DFT results

When Y3Fe2Si3 (Cmcm) is calculated with r2SCAN, the maximum on-site magnetic moment is 2.36 μB, the saturation magnetisation μ_0M_s is 0.00 T, the Fermi-level spin polarization magnitude is 0.00 % and the energy change from FM to the most stable non-FM ordering is -54 meV per magnetic atom.

When ScIn8(AsF6)7F6 (R-3) is calculated with r2SCAN, the maximum on-site magnetic moment is 0.19 μB, the saturation magnetisation μ_0M_s is 0.00 T and the energy change from FM to the most stable non-FM ordering is -2 meV per magnetic atom.

Measurements on CeP (Fm-3m) find an ordered moment of 0.81 μB (for Ce). When cubic CeP (Fm-3m) is calculated with r2SCAN+rVV10 (remark: the magnetic order is undecided), the maximum on-site magnetic moment is 0.84 μB, the saturation magnetisation μ_0M_s is 0.20 T, the Fermi-level spin polarization magnitude is 86 % and the energy change from FM to the most stable non-FM ordering is 2 meV per magnetic atom.

We ran r2SCAN on orthorhombic CuMgO2 (Cmme) and found that its maximum on-site magnetic moment is 0.55 μB, its saturation magnetisation μ_0M_s is 0.00 T and its energy change from FM to the most stable non-FM ordering is -99 meV per magnetic atom.

When rhombohedral Cr8F48FeMo7 (R-3) is calculated with r2SCAN (remark: the magnetic order is undecided), the maximum on-site magnetic moment is 4.00 μB, the saturation magnetisation μ_0M_s is 0.03 T and the energy change from FM to the most stable non-FM ordering is -17 meV per magnetic atom.

We ran r2SCAN+rVV10 on rhombohedral CrSe3V (R-3) and found that its maximum on-site magnetic moment is 2.95 μB, its saturation magnetisation μ_0M_s is 0.24 T, its Fermi-level spin polarization magnitude is 100 % and its energy change from FM to the most stable non-FM ordering is -11 meV per magnetic atom.

We ran r2SCAN on triclinic Ag18MnN6O18Se5 (P1) (remark: the magnetic order is undecided) and found that its maximum on-site magnetic moment is 1.06 μB, its saturation magnetisation μ_0M_s is 0.02 T and its energy change from FM to the most stable non-FM ordering is 0.0 meV per magnetic atom.

We ran r2SCAN on GdCo2Ge2 (I4/mmm) and found that its maximum on-site magnetic moment is 7.13 μB, its saturation magnetisation μ_0M_s is 0.00 T, its Fermi-level spin polarization magnitude is 0.00 % and its energy change from FM to the most stable non-FM ordering is -25 meV per magnetic atom.

We ran r2SCAN on Fe5Ga (Cmmm) and found that its maximum on-site magnetic moment is 2.82 μB, its saturation magnetisation μ_0M_s is 2.11 T, its Fermi-level spin polarization magnitude is 32 % and its energy change from FM to the most stable non-FM ordering is 82 meV per magnetic atom.

As measured, FeO3Sm (Pnma) has a saturation magnetisation of 0.00842 T (orthoferrite, weak net moment of canted antiferromagnet). When orthorhombic perovskite FeO3Sm is calculated with r2SCAN+U (remark: 4f moments left out), the maximum on-site magnetic moment is 3.93 μB, the saturation magnetisation μ_0M_s is 0.00 T and the energy change from FM to the most stable non-FM ordering is -218 meV per magnetic atom.

When tetragonal Ni2Se2Tl (I4/mmm) is calculated with r2SCAN, the maximum on-site magnetic moment is 0.78 μB, the saturation magnetisation μ_0M_s is 0.00 T, the Fermi-level spin polarization magnitude is 0.00 % and the energy change from FM to the most stable non-FM ordering is -9 meV per magnetic atom.

When Ce3Rh2Ge7 (C2/m) is calculated with r2SCAN (remark: the magnetic order is undecided), the maximum on-site magnetic moment is 0.94 μB, the saturation magnetisation μ_0M_s is 0.08 T, the Fermi-level spin polarization magnitude is 23 % and the energy change from FM to the most stable non-FM ordering is 0.0 meV per magnetic atom.

When monoclinic MnNd2O6Rh (P2_1/c) is calculated with r2SCAN (remark: 4f moments left out), the maximum on-site magnetic moment is 3.16 μB, the saturation magnetisation μ_0M_s is 0.00 T and the energy change from FM to the most stable non-FM ordering is -11 meV per magnetic atom.

When triclinic O16RhSn11Sr4 (P1) is calculated with r2SCAN (remark: the magnetic order is undecided), the maximum on-site magnetic moment is 0.59 μB, the saturation magnetisation μ_0M_s is 0.02 T and the energy change from FM to the most stable non-FM ordering is -1 meV per magnetic atom.

We ran r2SCAN on Fe5Al4Si (P4/mmm) (remark: the magnetic order is undecided) and found that its maximum on-site magnetic moment is 2.56 μB, its saturation magnetisation μ_0M_s is 0.26 T, its Fermi-level spin polarization magnitude is 22 % and its energy change from FM to the most stable non-FM ordering is -44 meV per magnetic atom.

We ran r2SCAN+rVV10 on rhombohedral Ag3CeTe3 (R-3) (remark: the magnetic order is undecided) and found that its maximum on-site magnetic moment is 1.06 μB and its saturation magnetisation μ_0M_s is 0.00 T.